Computed values

In3AlBi4 (R3m), on the lattice of In3AlSb4 | optB88-vdW | DOS within ~0.2 eV of E_F 0.060 states/eV per atom
Hf3Zr3Rh4Cu2 (I4/mmm) | OFR2 | volume 17.0 A^3/atom
monoclinic Al₄InSb₄As (Cm, monoclinic) | PET-MAD-S 1.6+D3(BJ) (machine-learned potential) (remark: without LO-TO splitting) | ω_max(Γ) 342 cm⁻¹
Ba2MgTe2F2 (P-4m2) | PBEsol | electron effective mass 0.36 m_0
CaIn2S3O (Cm) | r2SCAN (remark: without LO-TO splitting) | ω_max(Γ) 466 cm⁻¹
orthorhombic PtIrNiCr (Pmmm, orthorhombic) | PET-OMat-S (machine-learned potential) (remark: without LO-TO splitting) | ω_max(Γ) 236 cm⁻¹
monoclinic CdBe₂Mg₃Te₆ (Cm, monoclinic) | r2SCAN | low-frequency dielectric constant 8.4
Sr2GeO4 (I4/mmm), -1% biaxial strain in the (001) plane | rigid-ion Morse (force field) | total energy per atom referenced to zero strain 1.729 meV per atom | average in-plane normal stress (+ tensile, − compressive) -2.172 GPa
monoclinic Nb₂PdS₄Se₂ (C2/m, monoclinic), -1% uniaxial strain along [010] | HSE12s | DOS within ~0.2 eV of E_F 0.142 states/eV per atom
orthorhombic AlGaTe₂Se (Cmc2₁, orthorhombic) | vdW-DF2 | E_mix (ref. GaAlSe₃ and GaAlTe₃, both Cmc21) 10.49 meV per atom
tetragonal AgYTe₂ (P4̄2₁m, tetragonal) | r2SCAN+D3(BJ) | E_f -1.10 eV atom⁻¹
cubic GaNiP (F4̄3m, cubic), on the lattice of NiAlP | HSEsol | magnetic moment per atom 0.00 μB per atom
HfIr3 (Pm-3m) | PBEsol | volume 15.1 A^3/atom; vs expt.: volume 15.23 Å³/atom (diffraction)
orthorhombic TiNbN₂ (Pmc2₁, orthorhombic) | r2SCAN | volume 10.3 A^3/atom
Ni3In (Pm-3m), +1% uniaxial strain along [110] | r2SCAN-L | magnetic moment per atom 0.20 μB per atom
trigonal GaIn₅Se₃S₃ (P3m1, trigonal), +0.75% biaxial strain in the (0001) plane | HSE06+D3(BJ) (remark: without LO-TO splitting) | ω_max(Γ) 293 cm⁻¹